First-principles data

compound & symmetry & system & theory & result & experiment \\
\hline
Ti$_{2}$Pt$_{9}$In & P4/mmm, No. 123 & vanadium-for-titanium substitution, 1 in 4 & PBEsol & near-Fermi-level density of states (DOS, window half-width ≈ 0.4 eV) 0.539 states/eV per atom; spin polarization near E$_{F}$ 19.77 %; largest atomic spin magnetic moment 0.812 μ_B & - \\
Fe$_{3}$Ge & Pm$\bar{3}$m, No. 221 & - & PBEsol+SOC & near-Fermi-level density of states (DOS, window half-width ≈ 0.4 eV) 0.941 states/eV per atom; largest atomic spin magnetic moment 2.111 μ_B; maximum on-site orbital magnetic moment (absolute value) 0.054 μ_B & ordered moment 2.2 μB (for Fe, by magnetisation measurements) \\
Ti$_{3}$TaGe$_{2}$Si$_{6}$ & C222, No. 21 & neutral vacancy on the titanium sublattice (next to 4 Ge and 6 Si), 48-atom cell & BEEF-vdW & near-Fermi-level density of states (DOS, window half-width ≈ 0.4 eV) 0.317 states/eV per atom & - \\
Hf$_{2}$Si & I4/mcm, No. 140 & arsenic-for-silicon substitution, 1 in 8 & r2SCAN & near-Fermi-level density of states (DOS, window half-width ≈ 0.4 eV) 0.377 states/eV per atom & - \\
Ba$_{2}$Pt$_{3}$CuGe$_{4}$ & C222, No. 21 & cobalt-for-platinum substitution (4-fold site), 1 in 9 & HSE06 & near-Fermi-level density of states (DOS, window half-width ≈ 0.4 eV) 0.406 states/eV per atom & - \\
MoPt$_{4}$ & I4/mmm, No. 139 & silver-for-platinum substitution (next to 12 Pt), 2.78% Ag & optPBE-vdW & near-Fermi-level density of states (DOS, window half-width ≈ 0.4 eV) 0.982 states/eV per atom & - \\
TaNiGe & P$\bar{6}$2m, No. 189 & - & vdW-DF3-opt2 & near-Fermi-level density of states (DOS, window half-width ≈ 0.4 eV) 0.691 states/eV per atom & - \\
Cu$_{3}$InO$_{6}$ & Cmmm, No. 65 & silver-for-copper substitution (4-fold site), 1 in 9 & r2SCAN & near-Fermi-level density of states (DOS, window half-width ≈ 0.4 eV) 0.184 states/eV per atom; spin polarization near E$_{F}$ -16.32 %; total spin magnetic moment of the cell 11.85 μ_B; largest atomic spin magnetic moment 0.974 μ_B & - \\